Mg3Ba4 (101) in No. 139, 12.5 Å thick layer | DFT-PBEsol | calculated energy gap: 0.00 eV
wurtzite InP, Sb-on-In substitution, site fraction 1/24 | GW (G0W0@PBE) (remark: doubtful) | calculated largest gap near E_F: 0.503 eV; vs experiment: InP (P63mc): band gap 1.42 eV (nanostructure, 300 K, photoluminescence)
Ga9AuCu11Mg3Ca6 in No. 21 | DFT (r2SCAN) | cell length a: 5.919 angstrom | b lattice parameter: 17.76 angstrom | unit cell dimension c: 10.44 angstrom
In6N3PAs2 in No. 156, Zn-on-In substitution (site 1 of 6), site fraction 1/18 | DFT (r2SCAN) | substitutional energy: -0.10 eV
Cu3Mg2P in No. 194 | PET-OMat-S (machine-learned potential) (remark: without LO-TO splitting) | maximum zone-center phonon frequency (no LO-TO splitting): 322 1/cm
Ca2Pt4GaSn3 in P-4m2, neutral Ca interstitial, 30-atom cell, from the pure elements | hybrid DFT (HSE06) (remark: doubtful: it includes the strain energy of another functional's geometry) | formation enthalpy: 1.42 eV
ZnHg4S5 in No. 119 | DFT-PBEsol | bulk modulus K: 64 GPa
Cd3Mg3S4Te2 in No. 6, neutral vacancy on the Mg sublattice (site 1 of 3), periodic cell with 24 atoms | MVS (remark: doubtful: the moment doesn't fit the electron count, so bands are partly filled on this k-mesh) | calculated largest gap near E_F: 2.209 eV | calculated highest occupied to lowest unoccupied eigenvalue gap: 0.000 eV
ZnNi2SrF8 (010) in No. 65, 10.5 Å thick layer | HSEsol | ionization potential (IP): 8.13 eV
Zr4Hf4C4N in No. 12 | DFT (r2SCAN) (remark: doubtful: the average over energy may be far from the value at the Fermi level itself, and can even change the other way) | average DOS within approximately ±0.4 eV of the Fermi level: 0.343 states/eV per atom
Cr3TaS8 in No. 166, neutral vacancy on the S sublattice (next to 3 Cr), 24-atom cell, μ_i = μ_i(pure element) | DFT-PBEsol | formation enthalpy: 1.40 eV
VLiO2 in No. 141, neutral vacancy on the Li sublattice, periodic cell with 32 atoms | hybrid DFT (HSE06) (remark: doubtful: the run may have ended in a false, metastable or unconverged electronic or spin state) | average DOS within approximately ±0.4 eV of the Fermi level: 0.166 states/eV per atom | spin polarization P close to the Fermi level: 6.48 % | total spin magnetic moment of the cell: 0.872 Bohr magnetons | highest spin moment of any atom: 1.606 Bohr magnetons
AlInSr3Si2 in No. 44 | hybrid DFT (HSE06) | average DOS within approximately ±0.2 eV of the Fermi level: 0.235 states/eV per atom
AuAgS2 in No. 14, Se-on-S substitution (3-fold site), dopant: Se, 12.5% | hybrid DFT (HSE06) (remark: doubtful: the k-points may have missed a band edge, or a crossing of bands) | calculated largest gap near E_F: 1.108 eV | calculated highest occupied to lowest unoccupied eigenvalue gap: 1.108 eV
IrScBaO6 in No. 149 | hybrid DFT (HSE06) | calculated energy gap: 0.00 eV
BaCaSr2Zn2Bi4 in Cm | AK13 | hole effective mass m_h* harmonically averaged over directions: 0.252 m_e
CuAu4Pd3 in No. 12 | SCAN+rVV10 (remark: doubtful: the average over energy may be far from the value at the Fermi level itself, and can even change the other way) | average DOS within approximately ±0.4 eV of the Fermi level: 0.535 states/eV per atom
BaTeS3 in No. 62 | PBEsol+SOC | calculated energy gap: 1.64 eV
InAgSiSe4 in No. 82 | hybrid DFT (HSE06) | formation energy from the elements: -0.54 eV per atom
Cs2Po5 (001) in No. 12, 15.9 Å thick layer | DFT-PBEsol | surface energy per unit area: 0.21 J/m^2
PdGdSb (10-10) in No. 186, 7.9 Å thick layer | MACE-MPA-0 (machine-learned potential) | surface energy per unit area: 1.12 J/m^2
cubic Si3N4 | CAM-B3LYP+SOC | calculated largest gap near E_F: 8.086 eV | calculated highest occupied to lowest unoccupied eigenvalue gap: 8.086 eV; vs experiment: band gap 5.05 eV (γ, spinel, direct)
Ni5Co6Fe in No. 71 | DFT-PBEsol | isotropic aggregate V_P: 6.426 km/s | polycrystalline shear wave velocity: 3.498 km/s | Debye characteristic temperature from elastic data: 531.0 K
Te2As2Se, Sb substituting for Te in a sheet, 1 in 24 | DFT (r2SCAN) | work function φ: 5.11 eV